Calculated properties

According to r2SCAN+rVV10, Cs2BeBr4 in P21/m has a volume of 35.4 Å³/atom. According to r²SCAN, V2WAl in P4/mmm has a volume of 14.4 Å³/atom. At the r²SCAN level, Ca2Pd3Ga2 intermetallic in C2/m shows a volume of 19.5 Å³/atom. At the r²SCAN level, Mg3Rh2AgIn3 in P-62m shows a volume of 18.1 Å³/atom. According to r2SCAN+rVV10, C2H4N8O2Rb2 in P2_1/c has a volume of 12.4 Å³/atom. According to r2SCAN+rVV10, Hg1 I1 In1 S1 in P3m1 has a volume of 30.7 Å³/atom. At the r2SCAN+rVV10 level, C10H12N4O2SZn in P-1 shows a volume of 9.6 Å³/atom. At the r²SCAN level, Y8Pd2Zn intermetallic in C2/m shows a volume of 27.0 Å³/atom. According to r²SCAN, Ni5GeP2 in Immm has a volume of 11.8 Å³/atom. According to r²SCAN, Ba3Y2WO9 in Immm has a volume of 15.5 Å³/atom. At the r²SCAN level, LaZrZn4 in P6/mmm shows a volume of 20.1 Å³/atom. At the r2SCAN+rVV10 level, cesium manganese zirconium sulfide (CsMnZrS3) in Cmcm shows a volume of 24.5 Å³/atom. According to r²SCAN, Sr2Pt3InSn4 intermetallic in P-4m2 has a volume of 24.1 Å³/atom. According to r²SCAN, Cl4 Cu4 O12 Te5 in P4/n has a volume of 16.6 Å³/atom. At the r2SCAN+rVV10 level, Th3BSe2 in C2/m shows a volume of 25.1 Å³/atom. According to r²SCAN, ScHf2Al9 in P4/mmm has a volume of 16.8 Å³/atom. According to r2SCAN+rVV10, C7H8AgN3O4 in P-1 has a volume of 9.6 Å³/atom. Measurements on C7H8AgN3O4 (P-1) find a volume of 9.93 Å³/atom (173 K, diffraction). According to r2SCAN+rVV10, yttrium indium sulfide (YInS3) in P2_1/m has a volume of 27.3 Å³/atom. At the r²SCAN level, Fe7Ni3 intermetallic in C2/m shows a volume of 11.5 Å³/atom. According to r²SCAN, CuAu6Zn5 intermetallic in Cmmm has a volume of 15.4 Å³/atom. At the r2SCAN+rVV10 level, As4 Sb1 Y5 in I4/m shows a volume of 25.5 Å³/atom. According to r²SCAN, Sc4Al3 in P6/mmm has a volume of 20.2 Å³/atom. At the r²SCAN level, As1 C2 Hf4 In1 in P-6m2 shows a volume of 16.7 Å³/atom. According to r²SCAN, Pd2 Sb1 Te2 in C2/m has a volume of 23.2 Å³/atom. At the r²SCAN level, Np1 O8 P2 Pb1 in R-3 shows a volume of 13.2 Å³/atom. According to r²SCAN, Fe6Pd5Au intermetallic in Immm has a volume of 13.9 Å³/atom. According to r²SCAN, lanthanum rhodium platinum phosphide (La2RhPt3P4) in P-4m2 has a volume of 17.8 Å³/atom. At the r²SCAN level, lanthanum iron silicide (LaFe2Si) in R3m shows a volume of 19.1 Å³/atom. At the r²SCAN level, LaYNi intermetallic in P2_1/m shows a volume of 26.9 Å³/atom. According to r²SCAN, rubidium sodium iridium oxide (Rb3NaIrO6) in R-3c has a volume of 17.5 Å³/atom. According to r²SCAN, Ca2MgIr2Sn3 in Cm has a volume of 22.2 Å³/atom. At the r²SCAN level, Nb6CrRh in I4/mmm shows a volume of 16.7 Å³/atom.